First-principles data

PBEsol+DMFT predicts that V2IrNi2Si4 (space group P3m1) (+2% uniaxial strain along [0001]) has a largest lasting moment of a d shell in the paramagnet of 0.811 μB, a largest instantaneous moment of a d shell of 2.105 μB and a mass enhancement of the quasiparticles of 1.551. PET-OMat-S (machine-learned potential) predicts that orthorhombic ZrCrRh$_2$ (space group Pmmm) has an elastic Debye temperature of 352.4 K. WC gives NbMoCr2N2 (space group P4mm) (-1.5% biaxial strain in the (001) plane) a density of states within about 0.2 eV of the Fermi level of 0.411 states/eV per atom. PBEsol gives orthorhombic Rb$_4$ZrTiBi$_4$ (space group I222) a volume of 43 Å³/atom. MS0 gives RbLiHgTe2 (space group I-4m2) an electron effective mass of 0.13 m_e. Experimentally, ZnTe (F-43m) has a volume of 28.22 Å³/atom (diffraction). optB86b-vdW predicts that zinc-blende ZnTe has a volume of 29 Å³/atom. HSE06 gives tetragonal HfZrGe$_2$O$_8$ (space group P$\bar{4}$2m) a theoretical smallest direct gap of 2.894 eV and a median energy of the optical transitions of 10.44 eV. When MgTe (zincblende, F-43m) is measured, the band gap is 3.4 eV (direct, low temperature). AM05 predicts that MgTe (space group R3m) has a theoretical band gap of 2.5 eV. PBEsol predicts that monoclinic PtFePdNi (space group P2/m) has a volume of 13 Å³/atom. HSE06 gives monoclinic Li$_2$Ge$_2$Te$_3$ (space group C2/m) a formation energy of -0.4 eV/atom. PBEsol+D3 gives orthorhombic CsNa$_2$As (space group Pmmn) a volume of 32 Å³/atom. PBEsol gives tetragonal Cr$_5$Ir (space group P4/mmm) (at 8 GPa) (remark: doubtful: the average over energy may be far from the value at the Fermi level itself, and can even change the other way) a density of states within about 0.2 eV of the Fermi level of 1.007 states/eV per atom.